Computed values

B19 WIr, (001) biaxial strain, ε = +1.5% / PBEsol / average volume per atom 15.0 Å3/atom; vs measured: unstrained WIr (Pmma): volume 14.78 Å³/atom (diffraction)
Ga2AlSb3 (space group I-4m2) / PBEsol / average volume per atom 28.8 Å3/atom
bromargyrite (silver bromide) / optB88-vdW / average volume per atom 25.0 Å3/atom; vs measured: volume 24.04 Å³/atom (diffraction)
CuAu-ordered Ga2PAs / PBEsol / average volume per atom 21.3 Å3/atom
L12 scandium trialuminide (space group Pm-3m) / LDA / average volume per atom 16.5 Å3/atom
breithauptite (nickel antimonide) (space group P6_3/mmc), uniaxial strain ε = +1.5% along [0001] / SevenNet-l3i5 (machine-learned potential) / average volume per atom 17.6 Å3/atom; vs measured: unstrained NiSb (P63/mmc): volume 17.22 Å³/atom (diffraction)
Ba3Sr5 (space group I4/mmm) / r²SCAN / average volume per atom 60.5 Å3/atom
IrAg (space group P-6m2) / r²SCAN / average volume per atom 15.6 Å3/atom
Cs2SiF6 (cesium fluorosilicate) (space group Fm-3m) / LDA / average volume per atom 17.5 Å3/atom; vs measured: volume 19.52 Å³/atom (diffraction)
GaAlN2 (space group P4/mmm), (001) biaxial strain, ε = +2.4% / PET-OMat-S (machine-learned potential) / average volume per atom 9.3 Å3/atom
delta-niobium dihydride / LDA / average volume per atom 7.5 Å3/atom; vs measured: volume 7.92 Å³/atom (diffraction)
O3-NaScO2 (space group R-3m), (0001) biaxial strain, ε = +2% / r²SCAN / average volume per atom 12.0 Å3/atom; vs measured: unstrained NaScO2 (R-3m): volume 11.77 Å³/atom (diffraction)
Na4ClF3 (space group Pm-3m) / PBEsol / average volume per atom 15.5 Å3/atom
K3AuO (potassium auride oxide) (space group Pm-3m) / r2SCAN+rVV10 / average volume per atom 27.9 Å3/atom; vs measured: volume 28.78 Å³/atom (diffraction)
Ti2RuAl (space group P3m1) / PBEsol / average volume per atom 15.4 Å3/atom
InAl2N3 (space group P3m1), -3% biaxial strain in the (0001) plane / PET-MAD-S 1.6 (machine-learned potential) / average volume per atom 11.5 Å3/atom
SiO2 (silica) (space group Cc) / PBEsol / average volume per atom 15.5 Å3/atom; vs measured: volume 14.74 Å³/atom (diffraction)
γ-titanium aluminide, (001) biaxial strain, ε = +3% / PBEsol / average volume per atom 16.1 Å3/atom
RuRh3 (space group Pm-3m) / SCAN / average volume per atom 13.4 Å3/atom
GeSi3 (space group Fmm2), uniaxial strain ε = -1% along [100] / PBEsol / average volume per atom 21.7 Å3/atom
ZrCoP (space group F-43m) / LDA / average volume per atom 14.6 Å3/atom
C15 TaV2 (space group Fd-3m), at 2 GPa / SevenNet-l3i5 (machine-learned potential) / average volume per atom 15.0 Å3/atom; vs measured: TaV2 (Fd-3m) at ambient pressure: volume 15.29 Å³/atom (diffraction)
Mg4H3F5 (space group Imm2) / PBE / average volume per atom 11.0 Å3/atom
NaTl-type lithium aluminide / PBE / average volume per atom 16.1 Å3/atom